Calculated properties

According to revPBE, Ge-site Bi (BiGe) in Ge3Si3N8 in P-6, no. 174 (site fraction 1/6) (remark: doubtful) has a total spin moment per cell of 0.333 Bohr magnetons and a max. atomic spin moment ms of 0.077 Bohr magnetons. According to PBE, the (11-20) CrAuO2 surface in R-3m, no. 166 (t_film = 7.6 Å) has a max. atomic spin moment ms of 2.721 Bohr magnetons. According to PBEsol, NbAsP in C2/m, no. 12 (remark: doubtful: it includes the strain energy of another functional's geometry) has a formation enthalpy of -0.66 eV per atom. According to PBE, Pb substituting for In (site 2 of 3) in In3GaP2As2 in P1 (1 in 12) (remark: doubtful) has a ΔE_sub of 1.19 eV. According to SCAN, WTaS4 in P-6m2, no. 187 has a mean density of states in a window of roughly ±0.4 eV centred on EF of 0.336 states/eV per atom. According to LDA, the (11-20) W2NbCN2 surface in P-6m2, no. 187 (t_film = 4.3 Å) has a surface energy γ of 3.60 J/m^2. According to PET-OMAD-S (machine-learned potential), ZnMgSe2 in R3m, no. 160 has a single-crystal elastic constant C44 of 15.58 GPa. At the LDA level, the (100) surface of Pt2InAs in Pmn21 (3.7 Å film) shows a WF of 4.60 eV. At the PET-OMat-S (machine-learned potential) level, Ga-site Hg (HgGa) (site 1 of 4) in Ga6AsSb5 in Pmm2, no. 25 (site fraction 1/12) shows a ΔE_sub of 0.77 eV. At the r2SCAN level, theta-Al2Cu in I4/mcm shows a formation enthalpy of -0.16 eV per atom. Measurements on Al2Cu (I4/mcm) find a formation enthalpy of -40.2 kJ/mol (θ). According to PBEsol, the (110) D03 Fe3Si surface (t_film = 5.9 Å) has a surface energy γ of 2.59 J/m^2. At the PBE level, the (10-10) surface of Co2AlSi2 in P-3m1 (10.2 Å film) shows a mean density of states in a window of roughly ±0.2 eV centred on EF of 0.515 states/eV per atom. According to RPBE, a (110)-oriented surface of stishovite (SiO2) (t_film = 9.0 Å) has a calculated direct gap Eg,dir of 3.435 eV. When bulk SiO2 (P42/mnm) is measured, the optical gap is 8.75 eV (single crystal, 290 K, optical absorption threshold). According to Stillinger-Weber (force field), CdHgZn2Se3S in Pm has an incompressibility of 66 GPa. According to PBEsol, the (100) Zn3S2Se surface in Imm2, no. 44 (t_film = 3.9 Å) has a mean NN distance of 2.264 Å, a height difference between the highest and lowest nuclei in the film of 2.594 Å and a shortest nearest-neighbor distance of 2.239 Å. According to PBE, the (11-20) surface of CdHgSSe in R3m (6.4 Å film) has a calculated direct gap Eg,dir of 1.192 eV.